Simulation summary

| Compound | Symmetry | System | Theory | Remark | Result | lab value |
|---|---|---|---|---|---|---|
| In₅AlAs₆ | Pmm2 | - | PET-OMAD-S (machine-learned potential) | - | formation energy per atom -0.2 eV atom⁻¹ | - |
| CoNiZnGa | I4̄m2 | - | DFT-HSE06 | - | density of states within about 0.2 eV of the Fermi energy 0.349 states/eV per atom; mean Fermi speed 4.721 10⁵ m/s | - |
| NiAs-type MgO | - | - | DFT-r2SCAN | - | lowest ω_opt(Γ) (< 0 if imaginary) 188.5 cm⁻¹; lattice thermal conductivity (κxx + κyy + κzz)/3 at 300 K 35.99 W/(m·K); lattice thermal conductivity perpendicular to the c axis at 300 K 31.36 W/(m·K); κL,c(300 K) 45.25 W/(m·K); average lattice thermal conductivity of the isotopically pure crystal at 300 K 39.14 W/(m·K) | MgO (Fm-3m): thermal conductivity = 38 W/(m K) (ceramic, 298 K); MgO (NaCl structure, Fm-3m): thermal conductivity = 37 W/(m K); MgO (cubic, Fm-3m): thermal conductivity = 37.7 W/(m K) (311 K) |
| Cd₂Ag₃ | Immm | uniaxially strained by -1.5% along [001] | PET-OMat-S (machine-learned potential) | - | E(ε) − E(0) 0.677 meV per atom; uniaxial stress (+ tensile, − compressive) -0.799 GPa | - |
| BaSrCa2Ni4Si4 | I4mm | - | rSCAN | doubtful: it includes the strain energy of another functional's geometry | formation energy per atom -0.5 eV atom⁻¹ | - |
| Sc₄GaB₃O₁₂ | P1̄ | - | TM | - | formation energy per atom -2.7 eV atom⁻¹ | - |
| ordered Mg₀.₇₅Hg₀.₂₅S | Cmmm | - | DFT-r2SCAN | - | formation energy per atom -1.2 eV atom⁻¹ | - |
| MgZn₂Sc₂O₆ | R3m | - | r²SCAN+D3(BJ) | - | harmonic average of the effective mass of holes over crystal directions 1.035 m_e | - |
| HfPdNiAl | F4̄3m | - | RPA@r²SCAN | - | formation energy per atom -0.7 eV atom⁻¹ | - |
| Hg₂Zn₂S₃Se | P3m1 | - | DFT-r2SCAN | doubtful: the gap is so narrow that the bands may be inverted | electron band mass 0.06 m_e | - |
| Pd4Zn2InSn | P4/mmm | - | PET-OMAD-S (machine-learned potential) | - | bulk modulus K 139 GPa | - |
| Lu2C3N6 | C2/m | - | optB88-vdW | - | average volume per atom 12 Å^3/atom | Lu2C3N6 (R32): volume = 15.16 Å³/atom (293 K, diffraction) |
| Hf₂SnN | R3̄m | - | DFT-HSE06 | - | average volume per atom 17 Å^3/atom | - |
| Sr₂Ca₂P₂S | I4/mmm | - | DFT-r2SCAN | - | lowest ω_opt(Γ) (< 0 if imaginary) -62.20 cm⁻¹ | - |
| BaN₆ | P2₁/m | - | r²SCAN+SOC | - | formation energy per atom -0.2 eV atom⁻¹ | formation enthalpy = -22 kJ/mol |
| SrZrN₂ | P4/nmm | in the SrTiN₂ lattice | DFT-PBEsol | - | calculated energy gap 0.9 eV | - |